DFT-r2SCAN predicts that cubic Ti-Ni-Cu-In compound TiNiCuIn (F-43m) has an enthalpy of formation of -0.28 eV atom⁻¹. DFT-HSE06 predicts that NaMg4As3 (R-3m) has a calculated direct gap Eg^dir of 1.63 eV. DFT-HSE06 predicts that rhombohedral lead manganese fluoride PbMnF6 (R-3) has a V/N of 17.1 Å³ per atom. r2SCAN+rVV10 predicts that monoclinic CuCd(OH)4 (P21) has a net magnetization of 0.00 μB/atom. As measured, Zn2In2S5 (R3m) has a band gap of 2.65 eV (IIIa, 77 K, direct, E perpendicular to c, reflection). DFT-HSE06 predicts that rhombohedral zinc indium sulfide Zn2In2S5 (R3m) has a calculated band-gap energy of 0.71 eV. Experiment gives InTe2O5F (C2221) a volume of 14.30 Å³/atom (293 K, diffraction). DFT-r2SCAN predicts that orthorhombic InTe2O5F (C2221) has a V/N of 14.8 Å³ per atom. r2SCAN+rVV10 gives monoclinic thallium indium fluoride TlInF2 (P21/m) a V/N of 20.0 Å³ per atom. r2SCAN+D4 gives Bi3SBr7 (P3m1) a V/N of 34.0 Å³ per atom. DFT-r2SCAN predicts that rhombohedral sodium manganese oxide NaMn2O4 (R-3m) has a net magnetization of 0.29 μB/atom. DFT-PBEsol gives NaCo3O6 (Cm) (remark: the magnetic order is undecided) a site magnetic moment (max.) of 0.51 Bohr magnetons, a magnetisation μ0M of 0.00 T, a magnitude of the spin polarization at the Fermi level of 0.0 % and an energy change from FM to the most stable non-FM ordering of 0.0 meV per magnetic atom. r2SCAN+U+rVV10 predicts that monoclinic strontium iron oxide Sr3Fe3O8 (C2/m) has an enthalpy of formation of -2.35 eV atom⁻¹. DFT-PBE predicts that hexagonal Os-Be compound OsBe2 (P63/mmc) has a V/N of 9.7 Å³ per atom.